| compound | symmetry | system | functional | remark | result | expt. |
|---|---|---|---|---|---|---|
| hcp Au | P63/mmc | -1% uniaxial strain along [11-20] | EAM (force field) | without LO-TO splitting | highest Γ-point phonon frequency 127 cm⁻¹ | - |
| AlNiSrGe₂ | No. 107 | - | r2SCAN | - | near-Fermi-level density of states (DOS, window half-width ≈ 0.2 eV) 0.327 states/eV per atom; Drude ħω_p (rms average over x, y and z) 4.615 eV; Drude ħω_p (ab-plane component) 4.497 eV; unscreened plasma frequency along c 4.843 eV; orientation-averaged ρλ product 17.18 10⁻¹⁶ Ω m²; bulk resistivity × MFP, basal plane 18.13 10⁻¹⁶ Ω m² | - |
| Hf2NbPt | Fm-3m | - | r2SCAN | - | e-ph coupling constant 0.588; 300 K electron mean free path 3.322 nm | - |
| InFe₂Ti₃ | No. 123 | - | r2SCAN+rVV10 | - | near-Fermi-level density of states (DOS, window half-width ≈ 0.4 eV) 0.584 states/eV per atom | - |
| GaNiO₃ | No. 194 | -1% biaxial strain in the (11-20) plane | SevenNet-0 (machine-learned potential) | without LO-TO splitting | highest Γ-point phonon frequency 581 cm⁻¹ | - |
| ZnGeO₃ | No. 148 | on the lattice of ZnSnO3 | GW (G0W0 from HSE06) | - | calculated electronic band gap 3.3 eV | - |
| Fr₃At₂IBr₃Cl₃ | No. 8 | - | r2SCAN | - | average ε∞ 3.415; n∞ (orientational average) 1.848 | - |
| Ti₂Si | No. 129 | - | r2SCAN | - | (ρλ)_c 21.68 10⁻¹⁶ Ω m² | - |
| SiO₂ | No. 141 | on the lattice of GeO2 | HSE06+BSE | - | electron–hole binding energy of the lowest direct excitonic state 0.520 eV; refractive index at 589 nm including excitonic effects 1.844 | unstrained SiO2 (amorphous): refractive index 1.46 (glass); unstrained SiO2 (α-quartz, P3121): exciton binding energy 0.6 eV (single crystal, approximate, absorption edge minus first exciton peak) |
| black phosphorus (P) | - | +3% shear strain between [100] and [001] | optB88-vdW | - | calculated electronic band gap 0.0 eV | unstrained P (black phosphorus (orthorhombic, layered), Cmce): band gap 0.28 eV (12 K, FTIR reflectivity) |
| Ga₄NAs₂Sb | No. 121 | at 0.5 GPa | LDA | - | calculated minimum direct band gap 0.340 eV | - |
| MoWGe₄ | No. 12 | - | r2SCAN-L | doubtful: it includes the strain energy of another functional's geometry | E_f 0.1 eV atom⁻¹ | - |